First-principles data

crystal  space group  theory  volume [Å^3/atom]  experiment
NaTi2VO6  P21/m  r²SCAN+rVV10  12.4  -
monoclinic Na1 Ni3 O6  C2/m  r²SCAN+U  11.5  -
Fe3CoB2  Fmm2  PBE  8.9  -
monoclinic As4 S7  C2/m  r²SCAN+D4  28.6  -
monoclinic Hg2 I2 Te1  Cc  HSE06  41.7  -
tetragonal Al2 F7 K1  I4/mmm  r2SCAN  10.6  -
orthorhombic O3 Pb1 Tc1  Imma  r2SCAN  12.6  -
hexagonal Ag1 P1 Sr1  P63/mmc  HSE06  23.6  -
tetragonal Cl2 K1 O1 Sc1  P4/mmm  r2SCAN  21.6  -
Ba2Ca2P2O  I4/mmm  r²SCAN+rVV10  25.4  -
RbMn2AsPo  I4mm  PBEsol  26.0  -
hexagonal Ga2 Mn6 Sn4 Tm1  P6/mmm  r2SCAN  18.0  -
orthorhombic La9 Ni1  Cmcm  PBE  34.2  -
cubic Eu1 F6 Sc1  Fm-3m  r2SCAN  19.2  -
orthorhombic Ba1 Ge2 Pd3  Imma  r2SCAN  19.6  -
rhombohedral Ni3 S2 Sb2  R-3m  r²SCAN+rVV10  16.5  -
monoclinic Cl4 Mo1 Tl1  C2/m  HSE06  29.1  -
Sc3Ir10Zn7  C2/m  r2SCAN  14.4  -
NaGdO2  R-3m  r2SCAN  14.3  NaGdO2 (I41/amd): volume 14.28 Å³/atom (diffraction)
tetragonal F4 Ga1 In1  P4/mbm  r²SCAN+rVV10  14.4  -
orthorhombic Co2 O7 Rb5  Cmce  r²SCAN+U  20.2  -
monoclinic Cl1 Hg1 Lu1 Se2  C2/m  PBE  31.4  -
rhombohedral La1 Te3 Tl3  R3c  r²SCAN+rVV10  35.2  -
orthorhombic Cr1 Li1 Na1 O4  Cmcm  r2SCAN  12.0  -